First-principles data

Al₂PSb (R3m) by GW (G0W0 from PBE) → computed VBM–CBM gap 1.2 eV
Sr₂TiNbO₆ (strontium titanium niobium oxide) (P4/mmm) by MACE-MPA-0 (machine-learned potential) → lowest Γ-point phonon frequency excluding acoustic modes (imaginary reported as negative) -71.10 cm^-1
LaFeSi (lanthanum iron silicide) (P4/nmm), uniaxial strain ε = +0.5% along [110] by MACE-MPA-0 (machine-learned potential) → total energy per atom referenced to zero strain 0.211 meV/atom, stress along the uniaxial loading direction (positive for tension) 0.691 GPa
CsNaPb₂Br₆ (cesium sodium lead bromide) (P4/mmm), at a pressure of 3 GPa by DFT (PBEsol) → cell parameter a 5.618 angstrom, c lattice constant 11.35 angstrom, calculated density 4.866 g/cm3, nearest-neighbor distance averaged over all atoms 3.032 angstrom, shortest Cs–X distance (X in the first shell) 3.973 angstrom, longest Cs–neighbour distance in the first coordination sphere 4.266 angstrom
Pt₅CoSi₂Ge (Pm), (001) plane strained biaxially by +1% by MACE-MPA-0 (machine-learned potential) → volume per atom 15 Å³ per atom
α-quartz SiO₂ (P3₂21), (0001) plane strained biaxially by +1.2% by r2SCAN meta-GGA → computed Eg (direct) 6.815 eV; vs measured: unstrained SiO2 (P42/mnm): optical gap 8.75 eV (single crystal, 290 K, optical absorption threshold)
Mo₂TeS₃ (Cm), uniaxial strain ε = +1% along [001] by CHGNet 0.3.0+D3(BJ) (machine-learned potential) → volume per atom 19 Å³ per atom
SbPbS₂ (P6₃/mmc) by DFT (PBEsol) → volume per atom 26 Å³ per atom
Nb₃VO₈ (niobium vanadium oxide) (Cmmm) by HSE06 hybrid DFT → computed VBM–CBM gap 0.0 eV
HfTiCl₈ (hafnium titanium chloride) (P2), uniaxial strain ε = +1.5% along [001] by PBE+D3(BJ) → static dielectric constant 6
Al₂TeS (Fmmm) by r2SCAN meta-GGA → cell parameter a 6.260 angstrom, unit-cell edge length b 11.21 angstrom, c lattice constant 11.74 angstrom, calculated density 3.446 g/cm3, nearest-neighbor distance averaged over all atoms 2.566 angstrom, shortest S–X distance (X in the first shell) 2.252 angstrom
Si₂GeO₆ (C2), (001) plane strained biaxially by +1.6% by r2SCAN meta-GGA → cell parameter a 8.789 angstrom, unit-cell edge length b 4.981 angstrom, c lattice constant 5.465 angstrom, calculated density 3.121 g/cm3, nearest-neighbor distance averaged over all atoms 1.631 angstrom, shortest Ge–X distance (X in the first shell) 1.736 angstrom
Mo₄SSe₇ (Cm), uniaxial strain ε = +1.6% along [010] by PET-OMat-S+D3(BJ) (machine-learned potential) → volume per atom 20 Å³ per atom
Tl₂AuCuO₂ (thallium gold copper oxide) (C2/m) by r2SCAN meta-GGA → effective mass of electrons 0.48 m_e
Cu₅Cl₄Br (I4/mmm) by PBE+D3(BJ) (remark: doubtful) → effective mass of electrons 0.25 m_e
Ta₂Mo₄CN₅ (P3m1), (0001) plane strained biaxially by +1% by MACE-MPA-0 (machine-learned potential) → volume per atom 11 Å³ per atom